Computed values

## BN (boron nitride) (space group P-6m2)
optB88-vdW results
volume per atom: 6.1 Å^3/atom
observed: BN (F-43m): volume 5.91 Å³/atom (diffraction)

## LiFe6Ge4 (space group R-3m), -1.5% (0001) biaxial strain
DFT (PBEsol) results
remark: doubtful: the average over energy may be far from the value at the Fermi level itself, and can even change the other way
DOS within ~0.4 eV of EF: 0.721 states/eV per atom
spin polarization near the Fermi level: -52.26 %

## BaCoSO (space group Cmcm), antiferromagnetic order between adjacent (100) planes
DFT (PBEsol) results
DOS within ~0.4 eV of EF: 0.698 states/eV per atom
maximum site-projected spin moment: 2.131 Bohr magnetons
total energy with respect to the ferromagnetically initialised solution: 5.12 meV per Co atom
observed: BaCoSO (orthorhombic, BaZnSO type, Cmcm): ordered moment 3.017 μB (single crystal, for Co, 100 K, neutron Laue diffraction refinement)

## TiVFe2 (space group P4/mmm), +2% (001) biaxial strain
MACE-MPA-0 (machine-learned potential) results
volume per atom: 12.7 Å^3/atom